Computed values

r²SCAN gives Sc2GeP in R-3m a mean atomic volume of 20 Å³/atom.

r²SCAN predicts that Cu2Ge in P-62m has a mean atomic volume of 13 Å³/atom.

r²SCAN gives LaPdAuSi2 in I-4m2 a mean atomic volume of 19 Å³/atom.

r²SCAN predicts that CaY2ScAs4 in P2/m has a mean atomic volume of 24 Å³/atom.

r2SCAN+U predicts that TlHgCrF6 in P312 has a mean atomic volume of 18 Å³/atom.

r²SCAN predicts that Sr3Ga4O9 in P-1 has a mean atomic volume of 15 Å³/atom.

r2SCAN+rVV10 gives Ba2OS in Pmn21 a mean atomic volume of 27 Å³/atom.

r²SCAN predicts that ordered Ag3Ga0.5Al0.5 in R-3 has a mean atomic volume of 18 Å³/atom.

r2SCAN+rVV10 gives ordered PdSe1.5S0.5 in C2/m a mean atomic volume of 19 Å³/atom.

r2SCAN+rVV10 gives FrIn3I8 in P-3m1 a mean atomic volume of 57 Å³/atom.

As measured, Ni3Sb (Pmmn) has a volume of 13.02 Å³/atom (diffraction). r²SCAN gives Ni3Sb in Pm-3m a mean atomic volume of 13 Å³/atom.

r²SCAN predicts that NbPt2Cu in P4/mmm has a mean atomic volume of 15 Å³/atom.

r²SCAN predicts that La2Pd2Cu in C2/m has a mean atomic volume of 23 Å³/atom.

r²SCAN gives Zr3Rh in Cmcm a mean atomic volume of 21 Å³/atom.

r²SCAN gives Hf2FeGa in P4/mmm a mean atomic volume of 17 Å³/atom.

r²SCAN predicts that ordered Hf2In0.5Ga0.5C in P-6m2 has a mean atomic volume of 17 Å³/atom.